With PBEsol, we obtain for KLiTlP [R3m] a heat of formation of -0.36 eV per atom.
With r2SCAN, we obtain for Sr2CuGaO3S [P4/nmm] (shear strain of +5.4% between the [001] and [110] directions) a calculated direct gap Eg,dir of 1.140 eV. When unstrained Sr2CuGaO3S (P4/nmm) is measured, the band gap is 2.43 eV (powder, diffuse reflectance).
Calculations on Pt2Pd2Ni5 [C2/m] with PBEsol+DMFT yield a largest paramagnetic-state d-shell local moment at long times of 0.425 Bohr magnetons, a maximum instantaneous local moment of a d shell of 1.057 Bohr magnetons and a quasiparticle mass renormalisation of 2.021.
With PBEsol, we obtain for Ba2ZrNbO6 [P4/mmm] an average DOS within approximately ±0.2 eV of the Fermi level of 0.241 states/eV per atom.
Calculations on MnOBr [Pmmn] with LDA yield a volume per atom of 16.8 Å³/atom.
With PBEsol, we obtain for Co2Pd [P-3m1] a ρ_calc of 10.35 g/cm3, a mean NN distance of 2.457 Å, an a-axis length of 2.587 Å, a lattice parameter c of 6.210 Å and an average distance from the Pd site to its 12 nearest neighbors of 2.611 Å.
Calculations on Ba2UCdO6 [Fm-3m] with HSE06 yield a calculated direct gap Eg,dir of 3.661 eV.
With r2SCAN, we obtain for Sr3Pb2O7 [I4/mmm] a heat of formation of -2.07 eV per atom.